According to GGA-PBEsol, trigonal BaSi2 [P-3m1] (external pressure of 0.5 GPa) has a bulk modulus of 60 GPa. Experimentally, BaSi2 (Pnma) has a bulk modulus of 27.94 GPa (powder, high-pressure X-ray diffraction).
At the MACE-MPA-0 (machine-learned potential) level, orthorhombic ordered Mg0.5Hg0.5S [Pmc21] shows a formation energy of -0.8 eV/atom.
At the HSE06 hybrid DFT level, SrPt2ZnIn [I-4m2] shows a density of states within about 0.2 eV of the Fermi level of 0.341 states/eV per atom.
According to r2SCAN meta-GGA, monoclinic ordered ZrSi0.75Ge0.25 [Pm] has a density of 6.038 g/cm³, a mean distance to the nearest neighbour of 2.623 Å, a lattice constant a of 5.338 Å, a lattice constant b of 3.819 Å, a lattice constant c of 7.039 Å and a β of the conventional cell of 90.06 °.
At the GGA-PBEsol level, rhombohedral ordered AlP0.5As0.25Sb0.25 [R3m] shows an elastic Debye temperature of 398.4 K.
At the GGA-PBEsol level, BaMgIn3 [I-4m2] (-1% biaxial strain in the (001) plane) shows a volume of 28 Å³/atom.
At the GGA-PBEsol level, monoclinic Cs2Te5 [C2/m] shows a shear modulus (Hill average) of 8.83 GPa, a Young's modulus (Hill average) of 22.75 GPa, a Poisson's ratio (Hill average) of 0.288, a longitudinal speed of sound in a polycrystal of 2.360 km/s and a transverse speed of sound in a polycrystal of 1.288 km/s.
At the PET-MAD-S 1.6 (machine-learned potential) level, CaAgZn2 [R3m] shows a shear modulus (Hill average) of 21.15 GPa, a Young's modulus (Hill average) of 54.26 GPa, an elastic constant C11 of 100.7 GPa, an elastic constant C12 of 37.46 GPa, an elastic constant C13 of 22.19 GPa and an elastic constant C33 of 45.55 GPa.
At the r2SCAN meta-GGA level, tetragonal ordered SrS0.25Se0.75 [P4/mmm] shows an elastic constant C13 of 16.13 GPa, an elastic constant C33 of 107.2 GPa, an elastic constant C44 of 23.98 GPa, a Poisson's ratio (Hill average) of 0.226, a longitudinal speed of sound in a polycrystal of 4.538 km/s and a transverse speed of sound in a polycrystal of 2.699 km/s.
According to HSE06 hybrid DFT, monoclinic ordered Y2Hf0.5Zr0.5Zn3 [C2/m] has a density of states within about 0.4 eV of the Fermi level of 0.656 states/eV per atom and an energy of mixing from Y2ZrZn3 and Y2HfZn3 in the P-3m1 structure of -0.346 meV/atom.
At the r2SCAN+D3(BJ)-ATM level, tetragonal ZnHf2La [P4/mmm] shows a formation energy of 0.1 eV/atom.
According to rev-vdW-DF2, SnSe [Fmm2] (at 2 GPa) has a density of states within about 0.2 eV of the Fermi level of 0.167 states/eV per atom and a mean Fermi velocity of 5.000 10⁵ m/s.
At the Stillinger-Weber (force field) level, monoclinic ordered Hg0.25Zn0.75Te [Cm] shows a volume of 30 Å³/atom.
At the DFT-LDA level, tetragonal PtPd2V [P4/mmm] (-2.4% biaxial strain in (100), no Poisson relaxation) shows a density of states within about 0.2 eV of the Fermi level of 1.072 states/eV per atom, a mean Fermi velocity of 2.329 10⁵ m/s, a spin polarisation near the Fermi level of 84.32 % and a largest spin moment on one atom of 1.149 μB.
At the SOGGA level, orthorhombic ordered Cd0.4Zn0.6Se [Imm2] shows a volume of 24 Å³/atom.
At the rMS-RPBEl level, rhombohedral ordered BaS0.5Te0.5 [R-3m] shows a volume of 39 Å³/atom.
At the RPA@r2SCAN level, tetragonal Ag2CdPt [P4mm] shows a formation energy of -0.1 eV/atom.
At the PET-OMat-S (machine-learned potential) level, cubic RuRh3 [Pm-3m] (at the lattice parameters of Rh3Co) shows a lowest optical phonon at the zone centre (negative if imaginary) of 181.8 cm⁻¹.
According to TM, tetragonal ZnRhHf4 [P4/mmm] ((001) in-plane biaxial strain of +1%) has a density of states within about 0.2 eV of the Fermi level of 0.610 states/eV per atom, an energy relative to the unstrained cell of 1.998 meV/atom and a mean in-plane stress, positive in tension of 1.947 GPa.
According to WC, cubic PtV [Pm-3m] has a density of states within about 0.2 eV of the Fermi level of 1.741 states/eV per atom and a largest spin moment on one atom of 1.597 μB.
According to PET-MAD-S 1.6 (machine-learned potential), Cd8S7Se [P3m1] has a volume of 26 Å³/atom.
At the MS0 level, tetragonal GaBaSi [P4/nmm] shows a density of states within about 0.4 eV of the Fermi level of 0.381 states/eV per atom.
According to HSE06 hybrid DFT, tetragonal Bi2Mg2Sr [I4/mmm] ((001) in-plane biaxial strain of -2%) has a lowest optical phonon at the zone centre (negative if imaginary) of 59.22 cm⁻¹.
At the r2SCAN meta-GGA level, tetragonal ordered Cd0.25Zn0.75Te [P-4m2] (+1.6% biaxial strain in (001), no Poisson relaxation) shows an energy relative to the unstrained cell of 4.763 meV/atom and a mean in-plane stress, positive in tension of 1.527 GPa.
At the LAK level, L12 Al3Ti (+1% biaxial strain in (001), no Poisson relaxation) shows a density of states within about 0.2 eV of the Fermi level of 0.554 states/eV per atom, a mean Fermi velocity of 5.437 10⁵ m/s, an energy relative to the unstrained cell of 2.888 meV/atom and a mean in-plane stress, positive in tension of 2.965 GPa.
According to GGA-PBEsol, trigonal V2WTa2C5 [P3m1] (remark: doubtful) has a phonon-limited resistivity at 300 K of 78 μΩ cm.
At the GGA-PBEsol level, orthorhombic IrRhMo2 [Pmmm] shows a formation energy of -0.3 eV/atom.
At the optB86b-vdW level, B2 TiCu [Pm-3m] shows a volume of 14 Å³/atom. Measurements on TiCu (P4/mmm) find a volume of 14.08 Å³/atom (diffraction).
At the HSE06 hybrid DFT level, triclinic CsSiTe3 [P-1] shows a lowest optical phonon at the zone centre (negative if imaginary) of 28.46 cm⁻¹.
At the r2SCAN+SOC level, tetragonal Ga7PSb6 [I-4m2] (at the lattice parameters of Al7PSb6) (remark: doubtful: the gap is so narrow that the bands may be crossed or inverted) shows a calculated band gap of 0.1 eV.
At the MACE-MPA-0 (machine-learned potential) level, CrB-type TaB ((001) in-plane biaxial strain of +0.8%) shows a volume of 11 Å³/atom. Experiment gives unstrained TaB (Cmcm) a volume of 11.21 Å³/atom (diffraction).
At the r2SCAN meta-GGA level, Ca2Sc2O5 [P4/mmm] shows a mean electron effective mass of 0.78 m_e.